Computed values

According to r2SCAN meta-GGA, Mg6Pd (space group Cmcm) has a heat of formation of -0.2 eV/atom. In the lab, Mg6Pd (Mg6Pd intermetallic, F-43m) shows a formation enthalpy of -189 kJ/mol, or -0.2798 eV/atom (solution calorimetry in liquid Sn).
At the r2SCAN meta-GGA level, Nd(OH)2Cl (space group P21/m) (remark: 4f levels left out) shows a rate of change of the band gap with pressure of 10.6 meV/GPa, a calculated hydrostatic deformation potential of the gap (dE_g/dlnV) of -0.60 eV, a calculated direct band gap deformation potential ∂Eg,dir/∂ln V of -0.60 eV and a hydrostatic bulk modulus of 57.2 GPa.
According to r²SCAN+U, MgV4O4(PO4)4 (space group P-1) has a bulk modulus K of 107 GPa.
At the r2SCAN meta-GGA level, Sc2RuIn3 (space group P63/mmc) shows an avg. Bader vol. (Sc) of 13.9 Å³, an avg. Bader vol. (Ru) of 25.5 Å³ and an avg. Bader vol. (In) of 23.6 Å³.
According to HSE06 hybrid DFT, Cu3NbTe3S (space group R3m) has a calculated direct band gap of 2.15 eV, a calculated band gap with SOC of 1.39 eV and a calculated Eg^dir (with SOC) of 2.13 eV.
According to r²SCAN+rVV10, Ag2TeSe (space group P1) has a PDOS(EF) of silver 4d orbitals per eV per atom of Ag of 0.23, a PDOS(EF) of tellurium 5s orbitals per eV per atom of Te of 0.013, a PDOS(EF) of tellurium 5p orbitals per eV per atom of Te of 0.55 and a PDOS(EF) of selenium 4p orbitals per eV per atom of Se of 0.99.
According to r2SCAN meta-GGA, TiVFe2 (space group Fm-3m) has a spontaneous magnetization of 0.28 T and a P(EF) of 2 %.
According to r²SCAN+U, MnGa2SbO8 (space group Cmmm) has a stiffness coefficient c11 of 484 GPa, a stiffness coefficient c12 of 42.3 GPa, a stiffness coefficient c13 of 119 GPa, a stiffness coefficient c22 of 343 GPa, a stiffness coefficient c23 of 156 GPa and a stiffness coefficient c33 of 461 GPa.
At the r²SCAN+rVV10 level, C17H17NO (space group P21) shows a shear modulus of 4.6 GPa, a Young's modulus E of 12.2 GPa, a ν of 0.34, a crystallographic density Dx of 1.29 g/cc, a hydrostatic bulk modulus of 12.3 GPa and an A^U of 0.71.
At the r²SCAN+rVV10 level, BaIrGe (space group P4/nmm) shows a d ln μ/d ln V of the magnetic moment μ of -1.80 and a hydrostatic bulk modulus of 24.3 GPa.
According to r2SCAN meta-GGA, Tl2Ti4O9 (space group C2/m) has a heat of formation of -2.8 eV/atom.
At the r2SCAN meta-GGA level, BaAg3In2 (space group Cmcm) shows a CIELAB lightness of 80, a CIELAB a* (+ red, − green) of 1, a CIELAB b* of 0.00 and a C* value in CIELAB color space of 1.
According to r²SCAN+U, Ca2YMn3O9 (space group Pnma) has a cell volume per atom of 11 Å³/atom.
At the HSE06 hybrid DFT level, CrMo2Te2Se4 (space group Pc) shows a calculated band-gap energy of 0.0 eV.
According to HSE06 hybrid DFT, RbSb2O4(PO4) (space group C2/c) has a calculated direct band gap of 4.40 eV, a calculated band gap with SOC of 4.33 eV and a calculated Eg^dir (with SOC) of 4.41 eV.
According to r2SCAN meta-GGA, BaEr2Si3O10 (space group P21/m) has a bulk-to-shear modulus ratio of 2.29, a speed of sound (longitudinal) of 5.49 km s⁻¹, a shear wave velocity of 2.88 km s⁻¹, a mean sound speed of 3.23 km s⁻¹, a Debye temperature (ΘD) of 405 K and a κ_min of 1.1 W/mK.